First-principles data

PBEsol+DMFT run on tetragonal Ta₄Mn (space group I4/m, No. 87) finished: calculated band gap = 0.00 eV
r2SCAN run on Ni2CuAl (space group I-4m2) finished: ΔH_f = -0.32 eV per atom; vs expt.: Ni2CuAl (alloy, Pm-3m): formation enthalpy -155.6 kJ/mol (high-temperature direct reaction calorimetry)
PBEsol run on rhombohedral Sc₄Pt₂CuZn(112̄0) surface (space group R3̄m, No. 166), 4.6 Å thick film finished: work function Φ = 3.56 eV
MACE-MPA-0 (machine-learned potential) run on monoclinic Ti₅MnIr₆ (space group P2/m, No. 10) (remark: not the ground state) finished: wavenumber of the lowest-lying optical phonon at the Brillouin zone centre (negative if imaginary) = 59.52 cm-1
optB88-vdW run on SrCuO2, (100) film, about 9 Å thick, with Co for the outermost Cu finished: density of states N(E) averaged over approximately E_F ± 0.2 eV = 0.524 states/eV per atom, largest atomic spin magnetic moment = 1.504 μB
TASK run on LiNbO3-type ZnSnO₃ (space group R3c, No. 161) finished: calculated widest gap in the density of states around E_F = 2.807 eV, calculated electronic gap between occupied and empty levels = 2.807 eV; vs expt.: band gap 3.4 eV
DD-RSH-CAM run on ferroelectric LiTaO₃ finished: calculated widest gap in the density of states around E_F = 6.137 eV, calculated electronic gap between occupied and empty levels = 6.137 eV; vs expt.: band gap 4.8 eV
HSE06 run on cubic CdO(111) surface (space group Pm3̄n, No. 223), 5.4 Å thick film finished: electron affinity χ = 4.06 eV
PBEsol run on rhombohedral TiNb₃CN₃(112̄0) surface (space group R3m, No. 160), 6.2 Å thick film finished: density of states N(E) averaged over approximately E_F ± 0.2 eV = 0.546 states/eV per atom
SevenNet-0 (machine-learned potential) run on Ca2La2Ru (space group P2/m), Ni substituting for Ru, 1 in 6 finished: substitution energy E_sub = 0.35 eV
PBEsol run on ordered Ba₀.₇₅Sr₀.₂₅, (001)-oriented film, approximately 14 Å thick, {110} in cubic notation finished: lattice parameter a = 9.618 Å, unit cell dimension b = 13.67 Å, average nearest-neighbour interatomic distance = 4.114 Å, distance between the outermost atomic planes = 10.23 Å
HSE06 run on tetragonal Mg₂Ir₅AlB₂ (space group P4/mbm, No. 127), Fe substituting for Ir (4-fold site), sublattice concentration 1/20 finished: density of states N(E) averaged over approximately E_F ± 0.4 eV = 0.192 states/eV per atom, spin polarization P close to the Fermi level = 2.70 %, net μ_spin per cell = 1.99 μB, largest atomic spin magnetic moment = 2.807 μB